Calculated properties

## lithium orthotantalate [C2/m], (001) plane strained biaxially by -2%
r2SCAN results
cell volume per atom: 9.0 A^3/atom
observed: unstrained Li3TaO4 (C2/c): volume = 9.39 Å³/atom (diffraction)

## scheelite-type BaMoO4 [I41/a], +0.8% uniaxial strain along [100]
SevenNet-0 (machine-learned potential) results
cell volume per atom: 17.6 A^3/atom
observed: unstrained BaMoO4 (I41/a): volume = 16.67 Å³/atom (298 K, diffraction)